| Compound | Space group | Case | Method | Remark | Result | lab value |
|---|---|---|---|---|---|---|
| YScN2 | P4/mmm | (110) surface, 7.0 Å film | DFT (PBEsol) | - | mean distance to the nearest neighbour 2.253 Å; distance between the film's outermost nuclei 4.739 Å; shortest distance between two atoms 2.167 Å | - |
| hexagonal Na3Bi | P63/mmc | (0001) face, 4.8 Å thick film | hybrid DFT (HSE06) | - | ionization potential 2.97 eV | - |
| CoCu4 intermetallic | C2/m | - | MEAM (force field) | - | shear modulus (Hill average) 55.11 GPa; Young's modulus (Hill average) 148.0 GPa; Poisson's ratio (Hill average) 0.343; longitudinal speed of sound in a polycrystal 5.104 km/s; transverse speed of sound in a polycrystal 2.497 km/s; elastic Debye temperature 367.1 K | - |
| ScSbSeTe2 | R3m | two-dimensional structure, N = 2 layers | PBE+D3(BJ) | doubtful | electron affinity 3.30 eV | - |
| Cs3Cd2PbF9 | P-3m1 | - | DFT (PBEsol) | - | mean electron effective mass 0.52 electron masses | - |
| niobium selenide (Nb2Se3) | P21/m | - | DFT (PBE) | - | volume 20.6 Å³ per atom | volume 20.02 Å³/atom (diffraction) |
| γ-InSe | R3m | - | r2SCAN+D3(BJ) | - | lattice constant a 4.023 Å; lattice constant c 25.31 Å | a = 4, c = 24.946 Å (γ-3R, single crystal) |
| bromellite (BeO) | - | (10-10) face, 9.3 Å thick film | DFT (PBEsol) | - | surface energy 1.52 J/m² | - |
| cobalt silicide (Co3Si2) | P-6m2 | (11-20) face, 7.5 Å thick film | DFT-LDA | - | net magnetic moment 0.27 μB per atom | - |
| orthorhombic BaCl2 | Pnma | (001) face, 18.7 Å thick film | PBE0@PBE | - | ionization potential 7.96 eV | - |
| HfZrGe2O8 | I-4 | - | hybrid DFT (HSE06) | - | calculated widest gap near the Fermi level 5.841 eV; calculated gap between filled and empty levels 5.841 eV | - |
| hafnium zirconium nitride (HfZrN2) | P4/mmm | (110) face, 6.9 Å thick film | DFT (PBE) | - | surface energy 1.40 J/m² | - |